Compound  Symmetry  Method  Bulk modulus [GPa]  measured
In₂Al₂SbAs₃  C2  r2SCAN+rVV10  64  -
HfCu₆Zn₂Al₂Si₂  Immm  r²SCAN  140  -
Rb₃Zr₂I₇  P1̄  r2SCAN+rVV10  17  -
Cd₄Ta₂O₉  P2₁/c  r²SCAN  170  -
CuAlSi₂P₄  I4̄  r2SCAN+rVV10  105  -
Sb₂Se₃ (antimony(III) selenide)  P3̄c1  r2SCAN+D4  29  Sb2Se3 (Pnma): bulk modulus = 30 GPa (powder, pressure-volume equation of state)
Hf₂GaSnB₂  Imm2  r²SCAN  139  -
La₃Bi₅O₈I₄Cl₄  Pmm2  r2SCAN+rVV10  44  -